Computed values

| Compound | Space group | System | Method | Remark | Result | experiment |
|---|---|---|---|---|---|---|
| Cd8S4Se3Te | Pm, No. 6 | - | DFT (PBE) | - | lattice constant a 7.480 Å; lattice constant b 4.322 Å; lattice constant c 14.35 Å; density 5.060 g/cm³; mean distance to the nearest neighbour 2.610 Å; β of the conventional cell 100.1 ° | - |
| GeSi3 | R3m | +2.4% biaxial strain in the (0001) plane | SCAN | - | calculated band gap 0.66 eV | - |
| V3ZrC4 | R-3m, No. 166 | - | DFT (PBE) | - | density 6.094 g/cm³; mean distance to the nearest neighbour 2.131 Å; lattice constant a 3.049 Å; lattice constant c 29.65 Å; mean distance from the V site to its 6 nearest neighbours 2.111 Å | - |
| CoPd2Pt | Cm | - | EAM (force field) | without LO-TO splitting | highest zone-center phonon frequency 238 cm-1 | - |
| zirconium monosilicide (ZrSi) | Cmmm, No. 65 | - | MACE-MPA-0 (machine-learned potential) | - | volume 18.2 Å³/atom | ZrSi (Cmcm): volume = 17.49 Å³/atom (diffraction) |
| inverse Heusler Mn2CoSi | F-43m | - | WC | - | density of states within about 0.2 eV of the Fermi level 0.768 states/eV per atom; mean Fermi velocity 1.345 10⁵ m/s; spin polarisation near the Fermi level 99.17 %; largest spin moment on one atom 2.525 μB | - |
| Sn2ZnNi | P-3m1, No. 164 | under biaxial strain of -1% in the (11-20) plane | PET-OMat-S (machine-learned potential) | - | volume 19.5 Å³/atom | - |
| Ga2Al3YN6 | P3m1, No. 156 | under biaxial strain of -3.6% in the (0001) plane | PET-OMat-S (machine-learned potential) | - | energy relative to the unstrained cell 42.93 meV/atom; mean in-plane stress, positive in tension -20.42 GPa | - |
| GaCuSSe | Cc, No. 9 | external pressure of 4 GPa | DFT (PBEsol) | - | lattice constant a 7.561 Å; lattice constant b 7.561 Å; lattice constant c 6.488 Å; density 5.354 g/cm³; mean distance to the nearest neighbour 2.267 Å; shortest distance from S to its first shell of neighbours 2.216 Å | - |
| RbPbCl3 | Pm-3m | at 2 GPa | DFT-LDA | - | volume 31.3 Å³/atom | - |
| NbZr7C4 | R3m, No. 160 | - | rev-vdW-DF2 | - | density of states within about 0.4 eV of the Fermi level 0.473 states/eV per atom | - |
| Ge2SbGaTe5 | P3m1 | P3m1 order with 30% unlike pairs | DFT (PBE) | - | density of states within about 0.4 eV of the Fermi level 0.348 states/eV per atom | - |
| ordered Ga0.5Al0.5P | P3m1, No. 156 | - | DFT (PBEsol) | - | lowest optical phonon at the zone centre (negative if imaginary) 85.78 cm⁻¹; mean electronic relative permittivity 9.447; long-wavelength refractive index (mean over directions) 3.074 | - |
| silver aluminum telluride (AgAlTe2) | Amm2, No. 38 | - | DFT-LDA | - | volume 25.6 Å³/atom | AgAlTe2 (I-42d): volume = 29.31 Å³/atom (diffraction) |
| ZnCdSeTe | R3m, No. 160 | under biaxial strain of -2.4% in the (10-10) plane | DFT (r2SCAN) | - | calculated band gap 0.36 eV | - |
| SnZrS2Se2 | P3m1 | - | TPSS | - | calculated band gap 0.00 eV | - |
| Nb2TaHfN4 | P2/m, No. 10 | - | RPBE | - | calculated band gap 0.00 eV | - |
| orthorhombic gadolinium scandate | - | under biaxial strain of -1% in the (001) plane | rigid-ion Morse (force field) | - | volume 12.5 Å³/atom | unstrained GdScO3 (Pnma): volume = 12.47 Å³/atom (diffraction) |
| Ba2Ni2VF12 | P-1 | - | DFT (r2SCAN) | - | net magnetic moment 0.18 μB/atom | - |
| scandium arsenate (ScAsO4) | I-4, No. 82 | - | DFT (r2SCAN) | - | shear modulus (Hill average) 6.08 GPa; Young's modulus (Hill average) 14.78 GPa; elastic constant C11 26.67 GPa; elastic constant C12 -9.06 GPa; elastic constant C13 5.07 GPa | - |
| rutile tin dioxide | P42/mnm, No. 136 | - | DFT (PBEsol) | - | calculated band gap 0.92 eV | band gap = 3.7 eV (rutile) |
| α-titanium | P63/mmc, No. 194 | - | DFT (r2SCAN) | - | volume 17.3 Å³/atom | volume = 17.64 Å³/atom (diffraction) |
| Ag2NiRu | R3m, No. 160 | - | MACE-MPA-0 (machine-learned potential) | - | volume 15.1 Å³/atom | - |
| Mn4SnN4 | P-43m | on the lattice of Cu4SnN4 | DFT (PBEsol) | doubtful | density of states within about 0.2 eV of the Fermi level 0.657 states/eV per atom; spin polarisation near the Fermi level 30.65 %; largest spin moment on one atom 2.555 μB | - |